Computed values

| compound | space group | case | functional | remark | average volume per atom [Å³/atom] | experiment |
|---|---|---|---|---|---|---|
| monoclinic lithium vanadium selenide LiVSe₃ | Cm, #8 | - | optB88-vdW | - | 25.2 | - |
| In5P4Sb | Imm2 | -1.2% biaxial strain in the (100) plane | GFN1-xTB (tight binding) | - | 27.5 | - |
| tetragonal B₂NP | I4̄2d, #122 | +2% uniaxial strain along [100] | PBEsol | - | 8.6 | - |
| tetragonal lithium copper gallium selenide LiCuGa₂Se₄ | I4̄, #82 | -0.75% uniaxial strain along [110] | r²SCAN | - | 22.4 | - |
| trigonal strontium magnesium phosphide SrMg₂P₂ | P3̄m1, #164 | +2.4% uniaxial strain along [0001] | N12-SX | - | 23.1 | - |
| tetragonal potassium gallium tin sulfide KGaSnS₄ | I4̄, #82 | +0.75% biaxial strain in the (001) plane | r²SCAN | - | 28.6 | - |
| Hf4SnPN2 | P-6m2 | - | MACE-MPA-0 (machine-learned potential) | - | 15.7 | - |
| rhombohedral In₄GaAsSb₄ | R3m, #160 | - | PET-OMat-S (machine-learned potential) | - | 33.9 | - |
| monoclinic Y₃Zn₂Ga intermetallic | C2/m, #12 | - | SevenNet-0 (machine-learned potential) | - | 23.0 | - |
| hexagonal LaPd₂Ga₃ intermetallic | P6/mmm, #191 | - | r²SCAN | - | 18.3 | volume = 18.29 Å³/atom (diffraction) |
| SrGaAlSe4 | P4/nbm | - | PBEsol | - | 26.0 | - |
| trigonal indium aluminum nitride InAl₂N₃ | P3m1, #156 | +3% uniaxial strain along [0001] | r²SCAN | - | 12.3 | - |
| TaNb3Ni4Ga4 | P-43m | - | SevenNet-l3i5 (machine-learned potential) | - | 15.7 | - |
| trigonal magnesium cadmium zinc selenide Mg₃CdZn₄Se₈ | P3m1, #156 | - | PBEsol | - | 24.4 | - |
| tetragonal YTiIr₂ intermetallic | P4/mmm, #123 | - | LDA | - | 16.4 | - |
| NbPt5 | P2/m | - | HSE06 | - | 15.4 | - |
| tetragonal silver zinc tin sulfide Ag₂ZnSnS₄ | I4̄2m, #121 | +1% biaxial strain in the (110) plane | PET-OMAD-S (machine-learned potential) | - | 22.5 | - |
| trigonal TiAs₂O₆ClF | P3, #143 | - | HSE06+D3 | - | 17.1 | - |
| monoclinic Nb₅Co intermetallic | P2/m, #10 | - | HSE12s | doubtful: the cell isn't fully relaxed | 16.5 | - |
| monoclinic copper zinc lead oxide Cu₂ZnPbO₄ | C2/m, #12 | - | PBEsol | - | 13.3 | - |
| orthorhombic TaPd₂ intermetallic | Cmcm, #63 | - | HISS | doubtful | 15.6 | TaPd2 (Immm): volume = 15.36 Å³/atom (diffraction) |
| Cd2Zn2S3Se | R3m | - | SCAN+rVV10 | - | 22.8 | - |
| trigonal SrLaAg₂Sn₂ intermetallic | P3̄m1, #164 | - | PBEsol | - | 26.5 | - |
| rhombohedral Ba₂CdTeO₆ | R3̄, #148 | - | PBEsol | - | 14.5 | - |